DFT results

Calculations on the (11-20) surface of Cu2InAlO4 [P-3m1] (7.7 Å film) with PBE+D3 yield a theoretical band gap of 0.22 eV.
With PET-MAD-S 1.6 (machine-learned potential), we obtain for neutral antisite antimony on the arsenic sublattice in In₂SbAs [P4̄m2, No. 115] (pure-element reservoirs, 32-atom supercell) a defect formation energy of 0.31 eV.
With HSE06@PBE, we obtain for Ga₃As₂Sb [Imm2, No. 44] a theoretical smallest direct gap of 0.739 eV.
Calculations on the (1 1 0) surface plane of zinc-blende SiGe [F4̄3m, No. 216] (H-terminated 7.9 Å slab) with RPBE yield an ionization energy of 4.59 eV.
With PET-MAD-S 1.6 (machine-learned potential), we obtain for the (100) surface of Ag4TiS4 [I-42m] (5.9 Å film) a surface energy of 0.42 J/m2.
Calculations on WMoS4 [R3m] with PBE yield a theoretical widest gap near the Fermi level of 0.812 eV and a theoretical gap between filled and empty levels of 0.812 eV. In experiments on Mo0.5W0.5S2 (R3m), the band gap is 2.2 eV (nanostructure, 1 layer, 295 K, scanning tunnelling spectroscopy).
Calculations on the (112̄0) surface plane of Sn₂SSe [R3̄m, No. 166] (slab thickness = 10.5 Å) with PBE yield a work function of 4.21 eV.
With PBE, we obtain for an oxygen-for-nitrogen substitution (next to 6 Sc) in YSc₄N₅ [C2/m, No. 12] (substitution level 1/15) a lattice constant a of 10.77 Å, a lattice constant b of 3.243 Å, a lattice constant c of 7.963 Å, a mean distance from the doped site to its 6 nearest neighbours of 2.321 Å and a change in volume per atom of -0.376 %.
Calculations on CoAgAl₂ [P4/mmm, No. 123] with PBEsol yield a volume of 13.6 Å³/atom.
Calculations on CsLaCdN2 [Cmc21] with PBEsol (remark: without LO-TO splitting) yield a top optical phonon of 501 cm-1.
Calculations on an indium-for-zinc substitution in ZnSe [I4̄m2, No. 119] (-1% equibiaxial strain parallel to (001), In doping level 6.25%) with PBE yield a net spin moment of the cell of 0.926 μB and a largest spin moment on one atom of 0.135 μB.
With LDA, we obtain for the (0 0 1) surface plane of α-cristobalite SiO₂ [P4₁2₁2, No. 92] (slab thickness = 8.8 Å) an electron affinity of 4.92 eV. When SiO2 (amorphous) is measured, the electron affinity is 0.9 eV (300 K, approximate).
Calculations on K8Sn3SiO12 [Pm] with LDA yield a theoretical band gap of 2.37 eV.
Calculations on ScInN2 [R-3m] with PBE yield a hole mass (harmonic mean over directions) of 0.422 m_e, a shear modulus (Hill average) of 110.9 GPa, a Young's modulus (Hill average) of 275.8 GPa, an elastic constant C11 of 354.2 GPa and an elastic constant C12 of 102.4 GPa.
With PBEsol, we obtain for Al₄AsP₃ [Pm3̄m, No. 221] a density of 3.472 g/cm³, a mean distance to the nearest neighbour of 2.545 Å, a lattice constant a of 5.090 Å, a mean distance from As to its 6 nearest neighbours of 2.545 Å and a mean distance from P to its 6 nearest neighbours of 2.545 Å.
With PBEsol+D3, we obtain for the (0 1 0) surface plane of Al₂Se₃ [Cc, No. 9] (slab thickness = 10.0 Å) an electron affinity of 4.13 eV.
Calculations on the (112̄0) surface plane of hexagonal-diamond Ge [P6₃/mmc, No. 194] (H-terminated 4.0 Å slab) with PBEsol yield an electron affinity of 2.71 eV.
Calculations on the (110) surface of zinc-blende CdTe [F-43m] (14.0 Å film) with PBE yield an electron affinity of 4.14 eV. As measured, CdTe (F-43m) has an electron affinity of 4.28 eV.
Calculations on the (11-20) surface of CuYOS [R3m] (9.5 Å film) with HSEsol yield a theoretical band gap of 2.70 eV.
With LDA, we obtain for a neutral arsenic-site vacancy in chalcopyrite ZnGeAs₂ (32 atoms per supercell) (remark: doubtful) a net spin moment of the cell of 0.000 μB and a largest spin moment on one atom of 0.000 μB.
Calculations on the (0 1 0) surface plane of Ge₅STe₄ [Cm, No. 8] (slab thickness = 6.1 Å) with PBEsol (remark: doubtful: it includes the strain energy of another functional's geometry) yield a surface energy of 0.46 J/m2.
With r2SCAN, we obtain for the (112̄0) surface plane of Al₂NP [P3m1, No. 156] (slab thickness = 3.5 Å) an electron affinity of 2.90 eV.
Calculations on the (112̄0) surface plane of ZnSiN₂ [R3m, No. 160] (slab thickness = 9.3 Å) with PBE+D3(BJ) yield a theoretical band gap of 1.15 eV.
With r2SCAN, we obtain for an antimony-for-selenium substitution (next to 1 Hg and 3 Mg) in HgMgSe₂ [P6₃mc, No. 186] (substitution level 1/16) a lattice constant a of 4.310 Å, a lattice constant c of 14.10 Å, a mean distance from the doped site to its 4 nearest neighbours of 2.746 Å and a change in volume per atom of 1.573 %.
Calculations on the (1 0 0) surface plane of TiNiGe₂ [Pmn2₁, No. 31] (slab thickness = 3.9 Å) with PBEsol yield a density of states within about 0.2 eV of the Fermi level of 0.622 states/eV per atom.
With r2SCAN, we obtain for a neutral gold-site vacancy in AuIn₄ [I4/mmm, No. 139] (25 atoms per supercell) a density of states within about 0.4 eV of the Fermi level of 0.393 states/eV per atom.
Calculations on the neutral phosphorus self-interstitial in InP₃ [R3̄m, No. 166] (32 atoms per supercell) with PBE yield a density of states within about 0.4 eV of the Fermi level of 0.126 states/eV per atom.
Calculations on the (1 0 0) surface plane of Cd₂SeTe [P4/nmm, No. 129] (slab thickness = 8.3 Å) with PBEsol yield an ionization energy of 4.74 eV.
With LAK, we obtain for a neutral lead-site vacancy in Li₃Pb [Fm3̄m, No. 225] (32 atoms per supercell) a density of states within about 0.4 eV of the Fermi level of 0.303 states/eV per atom.
Calculations on a bismuth-for-tellurium substitution (site 4 of 8) in WMoTe₄ [Pm, No. 6] (substitution level 1/16) with LDA (remark: doubtful: it includes the strain energy of another functional's geometry) yield a substitution energy of 0.96 eV.
With PBE, we obtain for a (001)-oriented film of HfC (~12 Å thick, outermost Hf replaced by Nb) a work function of 3.70 eV.
With HSE06, we obtain for a sheet of CrPSe4 [C2/m] (1 layer) a largest spin moment on one atom of 3.148 μB.